| formula | symmetry | system | method | remark | result | observed |
|---|---|---|---|---|---|---|
| Na3LiWO5 | P-1 | (100)-oriented surface, slab thickness = 10.4 Å | DFT-HSE06 | - | calculated direct band gap 3.590 eV | - |
| β-NaFeO2-type magnesium silicon nitride | - | Pt replacing Si (PtSi), 1 out of 8 | DFT-PBEsol | - | substitutional energy 8.29 eV | - |
| Sc2Hf5ZrN8 | I4/mmm | - | PET-OMat-S (machine-learned potential) | - | formation enthalpy -1.90 eV per atom | - |
| α-AgGaO2 | R-3m | - | DFT-HSE06 | - | K_0 156 GPa | bulk modulus 172 GPa (delafossite, powder, high-pressure X-ray diffraction) |
| YScN2 | I4_1/amd | (001)-oriented surface, slab thickness = 7.0 Å | TASK | - | ionisation energy 2.86 eV | - |
| Ca4AsP7 | Cm | - | DFT-r2SCAN | doubtful: the cell and its end members may not have kept one structure | alloy formation enthalpy from the P21/m parent compounds CaAs2 and CaP2 1.453 meV/atom | - |
| TiTa2NbC4 | R3m | neutral Nb on the Ta site (NbTa) (site 1 of 2), supercell size: 32 atoms | DFT-PBEsol | - | density of states within about 0.4 eV of the Fermi energy 0.321 states/eV per atom | - |
| Ti3Zn2N | P4_132 | neutral Zn monovacancy (VZn), 24-atom supercell, elemental reference states | rev-vdW-DF2 | doubtful: it includes the strain energy of another functional's geometry | energy of formation 2.24 eV | - |
| seligmannite (CuPbAsS3) | - | Cl replacing S (ClS) (site 3 of 4), 1 out of 12 | DFT (LDA) | - | total magnetic moment per cell 1 μB; highest spin moment of any atom 0.575 μB | - |
| MnNi3 | I4/mmm | (100) surface, 3.5 Å film | DFT-PBEsol | - | E_surf 2.60 J/m^2 | - |
| AlBAs2 | R3m | (11-20)-oriented surface, slab thickness = 9.2 Å | TASK | - | ionisation energy 5.19 eV | - |
| Co4Ga3Al | P4/mmm | - | rMS-RPBEl | doubtful: it includes the strain energy of another functional's geometry | formation enthalpy -0.39 eV per atom | - |